formula	space group	case	functional	remark	ω_max(Γ) [1/cm]	measured
CsCl-type RuAl	-	(001) in-plane biaxial strain of +2%	MACE-MPA-0 (machine-learned potential)	without LO-TO splitting	269	-
RuCuAl	F-43m	(111) in-plane biaxial strain of -3%	PBE	without LO-TO splitting	285	-
YAl2Si2	P-3m1	pressure: 2 GPa	PBEsol	without LO-TO splitting	394	-
ZnSiN2	P3m1	-	optB88-vdW	without LO-TO splitting	988	-
YPtSb	F-43m	-	PBE	without LO-TO splitting	175	-
SiSn	Pmma	(001) in-plane biaxial strain of -1.6%	PBEsol	without LO-TO splitting	426	-
Rb2NaBiCl6	P4/mmm	-	PET-MAD-S 1.6 (machine-learned potential)	without LO-TO splitting	264	-
Ga2AlP3	I-4m2	+1.5% equibiaxial strain in (001), other strain components zero	PBEsol	without LO-TO splitting	429	-
La2YScO6	P3m1	-	MACE-MPA-0 (machine-learned potential)	without LO-TO splitting	580	-
B2 TiRu	-	-	r²SCAN	without LO-TO splitting	232	-
tetragonal SnO	-	-	optB88-vdW	doubtful: the pseudopotential, basis or grid may have caused an error; without LO-TO splitting	426	-
LiBeAs	P4/nmm	+1% uniaxial strain along [100]	LDA	without LO-TO splitting	568	-
trigonal BaSi2	P-3m1	-	PBE	without LO-TO splitting	390	BaSi2 (orthorhombic, Pnma): highest zone-centre phonon 486 cm⁻¹ (film, Raman microscopy)
MgCdTe2	P4/mmm	-1.5% [001] uniaxial strain	PET-OMAD-S (machine-learned potential)	without LO-TO splitting	187	-
AlB2-type HfB2	P6/mmm	+2.4% biaxial strain in the (0001) plane	PBEsol	without LO-TO splitting	734	-
Cd2SSe	P4/mmm	+0.8% [001] uniaxial strain	r²SCAN+D4	without LO-TO splitting	200	-
marcasite-type RuSb2	Pnnm	-	RPBE	without LO-TO splitting	227	-
WSTe	R3m	-	PET-OMat-S+D3(BJ) (machine-learned potential)	without LO-TO splitting	398	-
Ti6GaAlC2	P4/mmm	-	MACE-MPA-0 (machine-learned potential)	without LO-TO splitting	603	-
B2 AuY	-	-	SCAN	without LO-TO splitting	109	-
BaCu2O2	I41/amd	-	PBE	without LO-TO splitting	582	-
PdMg	P4/mmm	-	PBEsol	without LO-TO splitting	258	-
2H-WSe2	-	-	LDA	without LO-TO splitting	311	highest zone-centre phonon 310 cm⁻¹ (resonant Raman scattering)
GeSnO4	Cmmm	-	PBEsol	without LO-TO splitting	774	-
PtSe2	-	free-standing 2D crystal	PBEsol	without LO-TO splitting	230	-
AlSc4InN6	C2/m	-	PBEsol	without LO-TO splitting	639	-
KLaZr2O6	P4/mmm	-	PBEsol+U	without LO-TO splitting	754	-
CsCl-type KBr	-	-	PBEsol	without LO-TO splitting	90	KBr (Fm-3m): highest zone-centre phonon 115 cm⁻¹ (film, far-infrared transmission)
Ge9Si	R3m	-	Tersoff (force field)	without LO-TO splitting	424	-
MgI2	-	free-standing 2D crystal	vdW-DF-C09	without LO-TO splitting	344	-
IrRhAl2	P4/mmm	(001) in-plane biaxial strain of +1%	LDA	without LO-TO splitting	432	-
NaLiCl2	P4/mmm	(001) in-plane biaxial strain of -4.5%	PBE	without LO-TO splitting	282	-